IrLaSi3 (space group I4mm) by PBE -> electronic DOS in a window of about ±0.4 eV centered on the Fermi energy 0.315 states/eV per atom
SnSiO4(100) surface (space group P-42_1m), thickness t = 8.9 Å by HSE06@PBE -> calculated lowest direct bandgap 3.789 eV
AlSb (space group F-43m) by RPBE+D3 -> volume per atom 29.7 Å^3/atom [experiment: volume = 28.86 Å³/atom (diffraction)]
AgZr3 (space group P4/mmm), Zn incorporated on the Ag sublattice, biaxial ε_∥ = -1% on (001), doping level 1/8 by r2SCAN (remark: doubtful: it includes the strain energy of another functional's geometry) -> ΔE_sub -0.82 eV
NiAs-type NiBi(10-10) surface, thickness t = 14.2 Å by PET-OMat-S (machine-learned potential) -> surface formation energy 0.78 J m⁻²
CuMn3As2 (space group P4mm), P incorporated on the As sublattice (next to 4 Cu and 5 Mn), x_P = 25% by PBEsol -> unit cell dimension a 3.630 Å, lattice constant c 5.893 Å, average distance from the dopant site to its 9 nearest neighbors 2.448 Å, ΔV_atom/V_atom -2.511 %
stishovite (SiO2) (space group P4_2/mnm), (001) facet, thickness t = 6.7 Å by r2SCAN -> VBM depth below vacuum 7.16 eV [experiment: SiO2 (amorphous): ionisation energy = 9.4 eV]
SnSi7 (space group P-43m) by r2SCANh -> calculated max. energy gap near E_F 0.829 eV, calculated E_LUMO − E_HOMO 0.829 eV
Zn4Se3Te (space group P3m1), Cl incorporated on the Se sublattice (site 1 of 3), x_Cl = 16.7% by HSEsol -> calculated E_LUMO − E_HOMO 0.000 eV
CoNi3Al4 (space group P4/mmm), under +1.5% of biaxial strain in the (001) plane by PBEsol -> electronic DOS in a window of about ±0.4 eV centered on the Fermi energy 0.553 states/eV per atom
Ni2Si(110) surface (space group Fm-3m), thickness t = 9.4 Å by MACE-MPA-0 (machine-learned potential) -> surface formation energy 1.60 J m⁻²
TiSi(010) surface (space group Cmmm), thickness t = 8.3 Å by revPBE -> surface formation energy 1.13 J m⁻²